First-principles data

[optB88-vdW] cubic InPdRuMg [F-43m]: mean atomic volume = 16.6 Å³ per atom
[LAK] cubic TaKO3, +2.4% uniaxial strain parallel to [001]: mean atomic volume = 13.1 Å³ per atom; vs measured: unstrained TaKO3 (Pm-3m): volume 12.69 Å³/atom (298 K, diffraction)
[PET-OMat-S (machine-learned potential)] trigonal Pb3STe2 [P-3m1]: mean atomic volume = 32.4 Å³ per atom
[PET-MAD-S 1.6 (machine-learned potential)] SrAuAs [P63/mmc]: mean atomic volume = 24.7 Å³ per atom
[HSE12s] 4H-Ge [P63/mmc], +2.4% biaxial strain in the (11-20) plane: mean atomic volume = 23.8 Å³ per atom; vs measured: unstrained Ge (Fd-3m): volume 22.63 Å³/atom (298 K, diffraction)
[HSE06] rhombohedral Ga2O3 [R-3]: mean atomic volume = 10.1 Å³ per atom; vs measured: Ga2O3 (C2/m): volume 10.44 Å³/atom (273 K, diffraction)
[SevenNet-l3i5 (machine-learned potential)] tetragonal Ta3ZrC4 [I4/mmm]: mean atomic volume = 11.7 Å³ per atom
[PBEsol] orthorhombic HgAg2SiS4 [Pmn21]: mean atomic volume = 21.6 Å³ per atom
[vdW-DF2] tetragonal Pt2ZrMgSr [I-4m2]: mean atomic volume = 24.7 Å³ per atom
[r2SCAN] triclinic ordered InPSTe1.5Se1.5 [P1]: mean atomic volume = 31.0 Å³ per atom
[HSEsol] tetragonal NbTiGe2As2 [P4mm]: mean atomic volume = 16.1 Å³ per atom
[HSE06] rhombohedral Cu3Rh2 [R-3m], (0001)-plane biaxial strain: +0.5%: mean atomic volume = 12.8 Å³ per atom
[r2SCAN] tetragonal Al2TeSe4 [I4/m], P = 1.5 GPa: mean atomic volume = 25.3 Å³ per atom
[r2SCAN] MgHg4Se4Te [I-4m2]: mean atomic volume = 30.0 Å³ per atom
[MACE-MPA-0 (machine-learned potential)] trigonal Fe2CaBa3O9 [P-3m1] (remark: not the ground state): mean atomic volume = 14.1 Å³ per atom
[non-SCC DFTB (tight binding)] 15R-SiC [R3m]: mean atomic volume = 10.5 Å³ per atom; vs measured: SiC (P3m1): volume 10.34 Å³/atom (diffraction)
[PET-OMat-S (machine-learned potential)] tetragonal ordered Mg0.8Zn0.2O [I4/mmm], P = 9 GPa: mean atomic volume = 9.3 Å³ per atom
[MACE-MPA-0 (machine-learned potential)] hexagonal Zr2HfB6 [P6/mmm]: mean atomic volume = 10.3 Å³ per atom
[PBEsol] monoclinic NbTaSr2O7 [Cm], (001)-plane biaxial strain: -4.5%: mean atomic volume = 17.1 Å³ per atom
[HSE06+D3] triclinic HfS2BrCl [P1]: mean atomic volume = 25.5 Å³ per atom
[MACE-MPA-0 (machine-learned potential)] trigonal Mo4Ti2Nb3 [P-3m1]: mean atomic volume = 16.7 Å³ per atom
[PET-OMAD-S (machine-learned potential)] alpha-CdSO4 [Pmn21], at 2 GPa: mean atomic volume = 11.9 Å³ per atom; vs measured: CdSO4 (Pmn21) at ambient pressure: volume 12.12 Å³/atom (diffraction)
[WC] MAX-phase Ti2CGe, (10-10)-plane biaxial strain: +1.5%: mean atomic volume = 13.3 Å³ per atom
[rVV10] trigonal PtZr2S2Se4 [P3m1]: mean atomic volume = 23.7 Å³ per atom
[MACE-MPA-0+D3(BJ) (machine-learned potential)] monoclinic ordered GaBr2I0.5Cl0.5 [Cm]: mean atomic volume = 28.6 Å³ per atom
[SG4] orthorhombic Ru2Ti [Cmmm]: mean atomic volume = 14.1 Å³ per atom
[PBEsol] monoclinic ordered ZnYCuAs1.5P0.5 [Cm], (001)-plane biaxial strain: +2%: mean atomic volume = 18.8 Å³ per atom
[LDA] monoclinic FeNaS2 [C2/m] (remark: not the ground state; doubtful): mean atomic volume = 17.4 Å³ per atom; vs measured: FeNaS2 (I222): volume 22.84 Å³/atom (diffraction)
[PBEsol] Ti2PdAu3 [P4mm]: mean atomic volume = 16.0 Å³ per atom
[HSE06] monoclinic Ta4CN3 [Pm]: mean atomic volume = 11.8 Å³ per atom
[PET-OMat-S (machine-learned potential)] RhCu7 [Fm-3m]: mean atomic volume = 12.2 Å³ per atom
[HSE06] tetragonal Mo7Ti [P4/mmm]: mean atomic volume = 15.4 Å³ per atom